Computed values

Task: estimate the hybrid DFT (HSE06) result for PbBa₂SrTe₄ in P2/m.
Answer: V/N 40 Å³/atom

Task: estimate the DFT (r2SCAN) result for PtRu₇ in P4/mmm.
Answer: formation energy from the elements 0.1 eV atom⁻¹

Q: What does DFT-PBEsol give for Al₆Ag₅ in Immm (pressurized to 3 GPa)?
A: The mean density of states in a window of roughly ±0.4 eV centred on EF is 0.311 states/eV per atom.

Task: estimate the DFT (r2SCAN) result for Re₄W₂Nb in I4mm.
Answer: mean density of states in a window of roughly ±0.2 eV centred on EF 0.764 states/eV per atom

Q: What does DFT (r2SCAN) give for PdCo2Sn4 in C2/m (+0.8% biaxial strain in the (100) plane)?
A: The V/N is 19 Å³/atom.

Q: What does PET-OMAD-S (machine-learned potential) give for TiHf₃C₂S₂ in P3̄m1 (+2.4% equibiaxial strain in (0001))?
A: The E(ε) − E(0) is 16.31 meV per atom and the mean in-plane stress (negative in compression) is 7.546 GPa.

Task: estimate the r²SCAN+D3(BJ) result for AgH₄WNTe₄ in I4̄.
Answer: absorption edge at α = 10 μm⁻¹ 1.077 eV, power reflection coefficient at 589 nm 34.93 %, 589 nm refractive index 3.196, imaginary part of the refractive index at 589 nm 1.429, 193 nm refractive index 1.834 and imaginary part of the refractive index at 193 nm 1.639

Task: estimate the HSE06+BSE result for γ-glycine (C2H5NO2) in P31 (at 1 GPa).
Answer: Eb (lowest direct exciton) 3.308 eV and refractive index n at 589 nm with electron-hole interaction 1.675

Q: What does DFT-PBEsol give for TiSi₂O₆ in C2 (+3.6% shear, axes [001] and [010])?
A: The hole effective mass mh* harmonically averaged over directions is 2.497 mₑ, the E(ε) − E(0) is 1.250 meV per atom and the shear stress component is 0.772 GPa.

Q: What does rSCAN give for CuNiLaSi₂ in P4/nmm (+0.5% equibiaxial strain in (001))?
A: The mean density of states in a window of roughly ±0.2 eV centred on EF is 0.374 states/eV per atom.

Task: estimate the SevenNet-l3i5 (machine-learned potential) result for PtCu6Ge in P-6m2.
Answer: lowest q = 0 optical phonon frequency ν_opt (minus sign if imaginary) 73.68 1/cm

Measurements on unstrained IrSi (Pnma) find a volume of 13.99 Å³/atom (diffraction).
Q: What does OFR2 give for MnP-type IrSi (uniaxial strain ε = +4.5% along [010])?
A: The V/N is 14 Å³/atom.

Task: estimate the DFT-PBEsol result for CrPd2Ag in P4/mmm.
Answer: a 3.979 Å, unit-cell edge length c 3.734 Å, crystal density 10.47 g cm⁻³, average nearest-neighbor distance 2.729 Å, shortest bond length from Pd to its first coordination sphere 2.729 Å and maximum first-shell bond length around palladium 2.814 Å

Q: What does DFT-PBEsol give for CdMg₂Se₂Te in Cmc2₁?
A: The me* is 0.15 mₑ.

Experimentally, unstrained Al4CO4 (orthorhombic) has a refractive index of 1.985 (at 589 nm, least principal value).
Q: What does v2-sregTM give for Al₄CO₄ in Cmc2₁ (uniaxial strain ε = +1% along [100])?
A: The absorption edge at α = 10 μm⁻¹ is 5.192 eV, the power reflection coefficient at 589 nm is 9.368 %, the 589 nm refractive index is 1.882, the imaginary part of the refractive index at 589 nm is 0.000, the 193 nm refractive index is 2.392 and the imaginary part of the refractive index at 193 nm is 0.786.

Q: What does DFT (r2SCAN) give for InSc₅N₆ in P4/mmm (-3% equibiaxial strain in (001))?
A: The calculated direct gap Eg,dir is 0.472 eV.